According to PET-MAD-S 1.6 (machine-learned potential), orthorhombic CaCO3 (space group Pnma, orthorhombic) (under uniaxial strain of -1% in the [001] direction) has a volume of 12.4 Å³/atom. In experiments on unstrained CaCO3 (Pnma), the volume is 11.35 Å³/atom (diffraction).
At the PBE level, GaAlO3 (space group R32) (+1.2% uniaxial strain along [0001]) shows a volume of 9.5 Å³/atom.
At the MACE-MPA-0 (machine-learned potential) level, orthorhombic Pb3Cd3STe5 (space group Pmmm, orthorhombic) shows a volume of 31.3 Å³/atom.
According to PBEsol, trigonal Mg3S2Se (space group P3m1, trigonal) has a volume of 23.7 Å³/atom.
According to LDA, trigonal Si3C2Ge (space group P3m1, trigonal) (pressure: 3 GPa) has a volume of 12.8 Å³/atom.
According to PET-OMat-S (machine-learned potential), monoclinic Mg2GeSiN4 (space group Pc, monoclinic) (under uniaxial strain of -1.5% in the [010] direction) has a volume of 11.4 Å³/atom.
At the PET-MAD-S 1.6 (machine-learned potential) level, TaWGe2Si2 (space group C2/m) (+1% biaxial strain in the (010) plane) shows a volume of 14.9 Å³/atom.
According to PET-OMAD-S (machine-learned potential), tetragonal Cs6CdZnBr10 (space group I-42m, tetragonal) ((001) biaxial strain, ε = +1%) has a volume of 38.8 Å³/atom.
According to rev-vdW-DF2, tetragonal GeZnSe2 (space group P4mm, tetragonal) (pressure: 6 GPa) has a volume of 20.0 Å³/atom.
According to PBE, rhombohedral ZnGePAs (space group R3m, rhombohedral) has a volume of 22.3 Å³/atom.
According to PBEsol, orthorhombic Sc3TaO7 (space group C222_1, orthorhombic) ((010) biaxial strain, ε = -0.8%) has a volume of 11.4 Å³/atom.
According to rSCAN, tetragonal Pb2ScNbO6 (space group P4/mmm, tetragonal) has a volume of 13.5 Å³/atom.
At the r2SCAN level, cubic Ni (space group Im-3m, cubic) shows a volume of 10.6 Å³/atom. When Ni (Fm-3m) is measured, the volume is 10.94 Å³/atom (293 K, diffraction).
According to PBEsol, monoclinic KInH2Se2 (space group Pm, monoclinic) has a volume of 22.2 Å³/atom.
According to LDA, trigonal Pb2Sb2O5 (space group P-3m1, trigonal) has a volume of 15.8 Å³/atom.
According to GFN1-xTB (tight binding), trigonal CSi3 (space group P3m1, trigonal) has a volume of 16.3 Å³/atom.